1. Hf2S2Se4Zr (Cm): optB88-vdW computed band gap 0.70 eV
2. CHfSbTa (P-6m2): HSE03+SOC computed band gap 0.00 eV
3. HfSiC2 (Pmc21): r²SCAN computed band gap 0.56 eV
4. tellurium disulfide (C2), +3.6% biaxial strain in the (100) plane, other dimensions held: HSE06+D3(BJ) computed band gap 1.72 eV
5. Br4F4Pb3Sn (Cm), -0.8% uniaxial strain along [010]: HSE computed band gap 3.33 eV
6. ordered Sn0.25Si0.75 (P3m1), +1.5% biaxial strain in the (0001) plane: HSE computed band gap 0.50 eV
7. ordered Al1.5In0.5S3 (Cm): CAM-B3LYP computed band gap 6.21 eV
8. AsKNaRb (F-43m): r²SCAN computed band gap 1.17 eV
9. alpha-germanium telluride, -0.5% uniaxial strain along [1-100]: DFT-LDA (remark: doubtful: the k-points may have missed a band edge, or a crossing of bands) computed band gap 0.34 eV; vs measured: unstrained GeTe (distorted rock salt, R3m): band gap 0.6 eV
10. LaPd3Au2 (P6/mmm): OFR2 computed band gap 0.00 eV
11. Nb2Ti (Cmmm): GGA-PBEsol computed band gap 0.00 eV
12. OTa6 (C2/m), +2.4% biaxial strain in the (001) plane: HSE12s+SOC computed band gap 0.00 eV
13. KNbS2 (P63/mmc): r²SCAN computed band gap 0.99 eV
14. Zr6PtSb2 (P-62m), +1.2% biaxial strain in the (11-20) plane: MS-B86bl computed band gap 0.00 eV
15. Al6Mg2Zn (C2/m): HSE computed band gap 0.00 eV
16. GeMgO4Zn2 (Pmm2): HSE computed band gap 2.64 eV
17. ScCoNi2B2 (Cccm): MS-B86bl computed band gap 0.00 eV
18. chalcopyrite silver aluminum sulfide, +1.2% biaxial strain in the (001) plane: HSE computed band gap 3.14 eV; vs measured: unstrained AgAlS2 (I-42d): band gap 3.13 eV (single crystal, room-temperature gap)
19. CdCuSb (F-43m): HSE computed band gap 0.00 eV
20. Sr4BaZn (P4/mmm): HSE computed band gap 0.00 eV
21. Cd2CuInSe4 (Cm): HSE computed band gap 0.71 eV; vs measured: Cd2CuInSe4 (alloy, F-43m): band gap 1.05 eV
22. Ti3GeO8 (P-4m2): r²SCAN+D3(BJ)-ATM computed band gap 2.41 eV
23. ordered Mg0.5Cd0.5S (Pmmn): r²SCAN0 computed band gap 3.23 eV
24. potassium hexafluorotitanate (Fm-3m): B3PW91 computed band gap 7.48 eV
25. HfTiNS (P-3m1): GGA-PBEsol computed band gap 0.00 eV
26. CuF4Mg (P21/c), on the lattice of MgAgF4: HSE computed band gap 4.80 eV
27. AsAuC2Mo4 (P-6m2), on the lattice of Ta4AuC2As: GGA-PBEsol computed band gap 0.00 eV
28. BaLi2Se2 (P-3m1): HSE computed band gap 3.42 eV
29. AsGe2P2SbZn2 (P1), +1.6% biaxial strain in the (001) plane: DD-RSH-CAM+SOC computed band gap 0.95 eV
30. Al4NP2Sb (P-4m2): DFT-LDA (remark: doubtful: the gap is so narrow that the bands may be crossed or inverted) computed band gap 0.13 eV
31. ordered In0.5Ga0.5Sb (R3m): HISS (remark: doubtful) computed band gap 0.55 eV; vs measured: In0.5Ga0.5Sb (alloy, F-43m): band gap 0.34 eV
32. AuBrS (P-1): DFT-LDA (remark: doubtful: it relaxed to a cell whose proportions differ from the given one's by over 8%) computed band gap 0.00 eV